Ca3Ag3As2P in P-62c by PET-OMat-S+D3(BJ) (machine-learned potential) → E_form -0.8 eV atom⁻¹
ordered Sn0.2Si0.8C in R3m by DFT (PBE) → harmonic average of the effective mass of holes over crystal directions 0.608 mₑ
Pb3S2Se in P-3m1, -1.6% biaxial strain in the (0001) plane by PET-MAD-S 1.6 (machine-learned potential) → E_strained − E_unstrained 3.022 meV/atom, direction-averaged in-plane stress σip (positive for tension) -1.097 GPa
rock-salt LiCl in Fm-3m, +2% biaxial strain in the (001) plane, other dimensions held by DFT (r2SCAN) (remark: without LO-TO splitting) → top zone-centre optical mode 198 cm-1; vs measured: LiCl (Fm-3m): highest zone-centre phonon = 201 cm⁻¹ (film, far-infrared transmission)
VHfAs2Cl2 in P2/m, at 0.5 GPa by rVV10 → atomic volume 20 Å³/atom
beta-Mg2Si by DFT (PBEsol) (remark: doubtful: the gap is so narrow that the bands may be crossed or inverted) → calculated Eg (direct) 1.892 eV; vs measured: smallest direct gap = 2.17 eV
rock-salt CsI, -1.5% biaxial strain in the (001) plane by PBE+D3(BJ) (remark: without LO-TO splitting) → top zone-centre optical mode 73 cm-1; vs measured: unstrained CsI (Pm-3m): highest zone-centre phonon = 63.71 cm⁻¹ (measured phonon dispersion)
yttrium scandium indium nitride YScInN3 in Imm2 by revTPSS (remark: doubtful: it includes the strain energy of another functional's geometry) → E_form -1.2 eV atom⁻¹